compound  symmetry  case  method  calculated bandgap energy [eV]  measured
Au2CdGeS4  Pmn2_1, #31  keeping the Au2ZnGeS4 lattice  HSE  1.93  -
C12H10N2Te2  P1  -  HISS  2.74  -
cubic Cs$_{2}$CuIrBr$_{6}$  Fm-3m  keeping the Cs$_{2}$CuIrCl$_{6}$ lattice  HSE  1.36  -
monoclinic PdGa$_{2}$F$_{8}$  C2/m  at p = 4 GPa  DFT-LDA  0.29  -
trigonal Nb$_{3}$MoAl$_{2}$C$_{2}$  P3m1  -  vdW-DF-cx  0.00  -
tetragonal ordered MgSnS$_{0.5}$Te$_{1.5}$  P4mm  -  HSE  0.33  -
h-TiAl$_{2}$  -  (100)-plane biaxial strain: +1.5%  GGA-PBEsol  0.00  -
cubic ScB$_{12}$  -  -  r²SCAN-L  0.00  ScB12 (phase not stated): band gap 0 eV (a metal, no gap)
monoclinic ordered Si$_{0.5}$Ge$_{0.25}$Sn$_{0.25}$  P2/m  (010)-plane biaxial strain: +0.5%  WC  0.00  -
Sc2PtCu2  I4/mmm  -  HSE  0.00  -
I5 K1 Zn2  C2, #5  -  HISS+SOC  4.09  -
tetragonal SrSc$_{2}$TiO$_{6}$  P4/mmm  -  GGA-PBEsol  0.23  -
hexagonal TaMoCo$_{6}$  P-6m2  -  GGA-PBEsol  0.00  -
monoclinic Ga$_{2}$AlP$_{3}$  Cm  at p = 2 GPa  r²SCAN  1.80  -
rhombohedral Ni$_{2}$CuSn$_{4}$  R-3m  keeping the Ni$_{2}$AuSn$_{4}$ lattice  r²SCAN  0.00  -
trigonal Zr$_{2}$TiSn$_{2}$Se$_{10}$  P3m1  under uniaxial strain of -2.4% in the [1-100] direction  MVS  0.33  -
ScGa3Al3N7  Cm  -4.5% uniaxial strain along [010]  HSE  3.83  -
rhombohedral Mg$_{3}$Pb$_{4}$S$_{7}$  R-3m  under +0.75% shear between [1-100] and [0001]  GGA-PBEsol  0.00  -
fluorite-type AuIn$_{2}$  -  (110)-plane biaxial strain: +1.5%  HSE  0.00  unstrained AuIn2 (Fm-3m): band gap 0 eV (a metal, no gap)
trigonal InAl$_{2}$P$_{2}$As  P3m1  keeping the GaAl$_{2}$P$_{2}$As lattice  HSE  1.30  -
orthorhombic NbV$_{2}$W$_{9}$  Immm  -  r²SCAN  0.00  -
hexagonal YAuO$_{2}$  P6$_{3}$/mmc  under uniaxial strain of +3% in the [11-20] direction  GW (G0W0@PBE)  3.57  -
hexagonal NbS  P6$_{3}$/mmc  hexagonal wurtzite as starting point  r²SCAN  0.00  -
wurtzite-derived Zn$_{2}$PN$_{3}$  -  -  vdW-DF3-opt2  2.65  band gap 3.8 eV (powder, 295 K, diffuse reflectance)
trigonal HfSn$_{4}$S$_{4}$Se$_{6}$  P3m1  +2% biaxial strain in (0001), no Poisson relaxation  GW (G0W0@PBE)  1.27  -
InAl3SbAs3  Pmm2  -  GW (G0W0@HSE06)  1.79  -
cubic Nb$_{3}$Pd  Pm-3n  -  TM  0.00  -
orthorhombic HCdOF  Pmn2$_{1}$  -  HSE  3.70  -
CaPbP2O8  C2/c  -  HSE  3.08  -
tetragonal TiPt$_{6}$Sn  P4/mmm  -  HSE  0.00  -
Ca1 Cl6 Mn1  R-3, #148  -  SCAN  1.74  -
cubic Ca$_{2}$NF  Fd-3m  -  HSE12s  2.95  -